First-principles data

- InB5P6 [Amm2]: GFN1-xTB (tight binding) average volume per atom 17.6 Å3/atom
- Al3PAs2 [I-4m2]: PBE (remark: without LO-TO splitting) ω_max(Γ) 416 1/cm
- rock-salt InSe [Fm-3m]: SCAN average volume per atom 25.1 Å3/atom
- Hf3Si3N8 [R3]: PET-OMat-S (machine-learned potential) c44 85.70 GPa, Poisson's ratio (Voigt–Reuss–Hill average) 0.289, aggregate compressional wave velocity VP 6.013 km/s, polycrystalline shear wave velocity 3.277 km/s, Debye temperature derived from elastic moduli 477.4 K
- LiMn4O8 [R-3m], +1% uniaxial deformation along [0001]: PBEsol (remark: doubtful) density of electronic states g(E) within roughly 0.4 eV on either side of the Fermi level 0.311 states/eV per atom, DOS spin polarization near EF -98.77 %
- MgVAsO6 [Cm], under 4.5 GPa pressure: PET-OMAD-S (machine-learned potential) average volume per atom 10.4 Å3/atom
- Sn3Si5 [R3m], +2.4% biaxial strain in the (0001) plane: MACE-MPA-0 (machine-learned potential) average volume per atom 26.5 Å3/atom
- SnSiGe2 [R3m], +2.4% uniaxial strain along [0001]: r2SCAN density of electronic states g(E) within roughly 0.2 eV on either side of the Fermi level 0.042 states/eV per atom
- Cu: PBE+SOC density of electronic states g(E) within roughly 0.2 eV on either side of the Fermi level 0.298 states/eV per atom, average vF 11.27 10⁵ m/s, Voigt–Reuss–Hill shear modulus 54.32 GPa, E_Hill 145.0 GPa, c11 182.2 GPa, c12 128.2 GPa [experiment: shear modulus 45 GPa (fcc), Young's modulus 125 GPa (annealed), C11 169.1 GPa (295 K, reviewed average of published adiabatic measurements), C12 119.9 GPa (fcc, single crystal, 298 K, adiabatic)]
- AgAsO3 [R3m]: SevenNet-l3i5 (machine-learned potential) (remark: without LO-TO splitting) ω_max(Γ) 840 1/cm
- W2MoSi6 [C222], (001) biaxial strain, ε∥ = +1%, ε⊥ = 0: PBE ⟨dNN⟩ 2.581 angstrom, shortest bond length from Si to its first coordination sphere 2.574 angstrom, maximum first-shell bond length around silicon 2.725 angstrom
- Cd2ZnSeTe2 [P3m1]: r2SCAN+rVV10 effective mass of electrons 0.09 m₀